| compound | symmetry | case | method | remark | result | observed |
|---|---|---|---|---|---|---|
| AlTaO4 | I-4m2 | - | r2SCAN | doubtful: it includes the strain energy of another functional's geometry | enthalpy of formation -3.1 eV atom⁻¹ | - |
| Mg3SSeTe | P3m1 | uniaxial [11-20] strain of -0.5% | r2SCAN+rVV10 | - | computed VBM–CBM gap 1.9 eV | - |
| fresnoite (Ba2TiSi2O8) | - | (100)-plane biaxial strain: -2.25% | LDA | - | mean atomic volume 14 Å³/atom | unstrained Ba2TiSi2O8 (P4bm): volume 14.54 Å³/atom (diffraction) |
| TiSiC2 | P6_3mc | - | PBEsol | - | computed lowest direct bandgap 0.997 eV | - |
| LiTmNi | P-62m | - | PBE | - | cell length a 6.924 Å; unit cell dimension c 3.823 Å | - |
| CdMnZnTe3 | Imm2 | - | PET-OMat-S (machine-learned potential) | - | mean atomic volume 32 Å³/atom | - |
| NaLaSeTe | R3m | - | PET-MAD-S 1.6 (machine-learned potential) | - | elastic stiffness coefficient c44 17.80 GPa; Poisson's ratio (Hill) 0.238; polycrystalline longitudinal sound velocity 3.456 km s⁻¹; polycrystalline transverse sound velocity 2.026 km s⁻¹; θ_D from elastic constants 212.3 K | - |
| MoWGe2 | P2_1 | - | PET-OMAD-S (machine-learned potential) | - | bulk modulus B 205 GPa | - |
| rutile stannic oxide | - | - | GW (G0W0@LDA) | - | computed lowest direct bandgap 2.268 eV | band gap 3.6 eV (300 K, optical) |
| HfZrCr2N4 | Pmm2 | - | PBE | - | magnetic moment 0.5 μB/atom | - |
| Cd2SSe | P3m1 | - | WC | - | computed VBM–CBM gap 0.7 eV | - |
| FeCo4Ni | P3m1 | (0001)-plane biaxial strain: -0.5% | PBEsol | - | density of states N(E) averaged over approximately E_F ± 0.2 eV 0.924 states/eV per atom; spin polarization near E_F -52.22 %; maximum spin magnetic moment on a single atom 2.218 Bohr magnetons; E_strain 1.025 meV per atom; average of the two in-plane principal stresses (tension taken as positive) -2.494 GPa | - |
| SSi3O8 | C2 | - | HSE06@PBE | - | computed VBM–CBM gap 5.9 eV | - |
| InBBi2 | R3m | - | LDA | - | mean atomic volume 26 Å³/atom | - |
| Be12Mn | I4/mmm | - | SevenNet-0 (machine-learned potential) | - | enthalpy of formation -0.1 eV atom⁻¹ | - |
| BeZnSeTe | Pmm2 | - | PBE+D3(BJ) | - | computed lowest direct bandgap 1.439 eV | - |
| V3Mn3Si2 | Pm | - | PBEsol | - | mean atomic volume 11 Å³/atom | - |
| w-aluminium nitride | - | in the WN lattice | PBE | - | elastic stiffness coefficient c11 367.1 GPa; elastic stiffness coefficient c12 139.4 GPa; elastic stiffness coefficient c13 -162.6 GPa; elastic stiffness coefficient c33 -313.8 GPa; elastic stiffness coefficient c44 21.45 GPa | unstrained AlN (P63mc): C11 410 GPa, C12 149 GPa; unstrained AlN (wurtzite, P63mc): C13 99 GPa (298 K), C33 389 GPa (298 K), C44 125 GPa (298 K) |
| Pb3SnS2Se2 | Pmmm | - | PBE | - | enthalpy of formation -0.5 eV atom⁻¹ | - |
| RuCo2Si6 | P-3m1 | (11-20)-plane biaxial strain: +1% | r2SCAN | doubtful | E_strain 2.316 meV per atom | - |
| Mg2TiSiO6 | R3 | +2.4% uniaxial strain along [11-20] | PBEsol | - | mean atomic volume 9 Å³/atom | - |
| YIn4N5 | I4/mmm | - | PBEsol | - | elastic stiffness coefficient c33 295.8 GPa; elastic stiffness coefficient c44 119.2 GPa; Poisson's ratio (Hill) 0.248; polycrystalline longitudinal sound velocity 6.267 km s⁻¹; polycrystalline transverse sound velocity 3.626 km s⁻¹; θ_D from elastic constants 510.1 K | - |
| HfZrO4 (hafnium zirconate) | P2_1/c | (001)-plane biaxial strain: +1.5% | PBEsol | - | E_strain 5.635 meV per atom; average of the two in-plane principal stresses (tension taken as positive) 4.877 GPa | - |
| ScBN2 | P-6m2 | - | PBEsol | doubtful: the cell is unstable against strain in DFT | elastic stiffness coefficient c11 -2474 GPa; elastic stiffness coefficient c12 2954 GPa; elastic stiffness coefficient c13 110.9 GPa; elastic stiffness coefficient c33 279.6 GPa; elastic stiffness coefficient c44 116.1 GPa | - |
| ZnAl2S4 (zinc aluminum sulfide) | - | nanosheet | HSE03 | doubtful: this k-mesh is coarse for a metal | work function Φ 6.9 eV | - |
| hexagonal close-packed zinc metal | - | uniaxial [0001] strain of -1% | LDA | - | computed VBM–CBM gap 0.0 eV | unstrained Zn (P63/mmc): band gap 0 eV (a metal, no gap) |
| YSc2In2N5 | R-3m | (0001)-plane biaxial strain: +1.6% | PBE | - | electron effective mass 0.37 m_0 | - |
| TaWS3Se | P3m1 | - | r2SCAN+rVV10 | - | density of states N(E) averaged over approximately E_F ± 0.2 eV 0.389 states/eV per atom | - |
| AgNiCu2 | R-3m | - | EAM (force field) | - | mean atomic volume 13 Å³/atom | - |
| TlF (thallous fluoride) | Pm-3m | - | LDA | - | electron effective mass 0.17 m_0 | - |
| FeCoPtNi | Pmmm | uniaxial [001] strain of -1.6% | PET-OMat-S (machine-learned potential) | - | E_strain 1.872 meV per atom; axial stress under uniaxial loading (tensile positive) -2.996 GPa | - |
| BaCaGa4O8 | Imm2 | (001)-plane biaxial strain: -1% | PBEsol | - | E_strain 1.634 meV per atom; average of the two in-plane principal stresses (tension taken as positive) -1.700 GPa | - |